Computed values

Task: estimate the DFT (r2SCAN) result for Ti4IrNi3 (R-3m) (+1.6% equibiaxial strain in (0001)).
Answer: volume per atom 14 A^3/atom

Task: estimate the MACE-MPA-0 (machine-learned potential) result for FeZn6 (Fm-3m) (+3% equibiaxial strain in (111)).
Answer: volume per atom 16 A^3/atom

Q: What does PET-OMat-S+D3(BJ) (machine-learned potential) give for C18H10F3NO6S4 (P-1) (external pressure of 1 GPa)?
A: The volume per atom is 11 A^3/atom.
Experimentally, C18H10F3NO6S4 (P-1) at ambient pressure has a volume of 11.74 Å³/atom (300 K, diffraction).

Task: estimate the GFN1-xTB (tight binding) result for SnGe3Si6 (Imm2).
Answer: volume per atom 23 A^3/atom

Q: What does SevenNet-0 (machine-learned potential) give for VIrCoSn (F-43m)?
A: The volume per atom is 15 A^3/atom.

Q: What does rMS-RPBEl give for Ti3AuIn2 (P4/mmm) (-3% equibiaxial strain in (001))?
A: The volume per atom is 18 A^3/atom.

Q: What does DFT (r2SCAN) give for CsRb2TcO4 (I-42m) (remark: doubtful: the cells may be in different spin or electronic states, so their differences needn't come from the stated change)?
A: The volume per atom is 22 A^3/atom.

Task: estimate the DFT (PBEsol) result for Hf2N2Se (Immm).
Answer: volume per atom 17 A^3/atom

Q: What does DFT (r2SCAN) give for stannite Cu2ZnGeSe4 (I-42m) (+1% equibiaxial strain in (100))?
A: The volume per atom is 22 A^3/atom.
Experiment gives unstrained Cu2ZnGeSe4 (I-42m) a volume of 21.73 Å³/atom (diffraction).

Task: estimate the DFT (r2SCAN) result for TlCuGa2Te4 (I-42m).
Answer: volume per atom 33 A^3/atom

Q: What does GFN1-xTB (tight binding) give for Ge9Sn (I-4) (-0.8% equibiaxial strain in (001))?
A: The volume per atom is 25 A^3/atom.

Q: What does DFT (r2SCAN) give for Zn2PtO4 (Cmmm)?
A: The volume per atom is 11 A^3/atom.